Computed values

Q: What does rSCAN give for bcc Ar (remark: doubtful)?
A: The reciprocal of the direction-averaged inverse hole effective mass is 3.711 m₀.

Q: What does hybrid DFT (HSE06) give for V₇Zn (I4/mmm, #139)?
A: The electronic density of states near the Fermi level (within about 0.2 eV) is 0.863 states/eV per atom.

Task: estimate the hybrid DFT (HSE06) result for Mn₃Co₃Ni₂ (Immm, #71) (remark: doubtful: the cell isn't fully relaxed).
Answer: V/N 12.8 Å3/atom

Task: estimate the hybrid DFT (HSE06) result for PdSBr (C2/m) (+3% biaxial strain in the (001) plane).
Answer: calculated minimum direct energy gap 1.793 eV

Task: estimate the DFT (PBEsol) result for CaCd₂P₂ (P-3m1, #164) (under biaxial strain of +2% in the (0001) plane).
Answer: V/N 22.3 Å3/atom
In experiments on unstrained CaCd2P2 (P-3m1), the volume is 22.28 Å³/atom (diffraction).

Q: What does DFT (LDA) give for MoP₂ (Cmc2₁, #36) (at 6 gigapascals)?
A: The V/N is 13.9 Å3/atom.

Q: What does DFT (PBEsol) give for Mn₂CoPdNi₂ (P4/mmm, #123) (at 4 gigapascals)?
A: The magnetic moment is 1.78 μB per atom.

Q: What does optB86b-vdW give for HfNiSi₂ (Pmn2₁, #31) (same cell size and shape as NiPtSi₂)?
A: The electronic density of states near the Fermi level (within about 0.2 eV) is 0.303 states/eV per atom.

Task: estimate the AM05 result for Ba3V2O8 (R-3m).
Answer: calculated band gap E_g 3.84 eV
Measurements on it find a band gap of 3.8 eV (powder, diffuse reflectance).

Task: estimate the DFT (r2SCAN) result for Ca₂SeF₂ (P-3m1, #164) (remark: without LO-TO splitting).
Answer: ω_max(Γ) 318 cm^-1

Q: What does mBEEF give for Hf₃Ga₂ (P4/mbm, #127) (under biaxial strain of +1% in the (001) plane)?
A: The V/N is 18.9 Å3/atom.

Q: What does EAM (force field) give for TiPt7 (I4/mmm) (+1% biaxial strain in the (001) plane, other dimensions held)?
A: The strain energy is 4.829 meV/atom and the mean biaxial stress (tension positive) is 4.876 GPa.

Q: What does DFT (r2SCAN) give for CsYHgSe₃ (Cmcm, #63) (uniaxial [010] strain of +0.75%)?
A: The V/N is 32.2 Å3/atom.
Experimentally, unstrained CsYHgSe3 (Cmcm) has a volume of 30.65 Å³/atom (153 K, diffraction).

Task: estimate the DFT (PBE) result for Ni2AgSn2 (I41/amd).
Answer: magnetic moment 0.00 μB per atom

Q: What does DFT (PBEsol) give for AgCo8 (I4/mmm)?
A: The V/N is 11.1 Å3/atom.

Task: estimate the r²SCAN+rVV10 result for InSb₄Se₇ (P-3m1, #164).
Answer: electronic density of states near the Fermi level (within about 0.4 eV) 0.240 states/eV per atom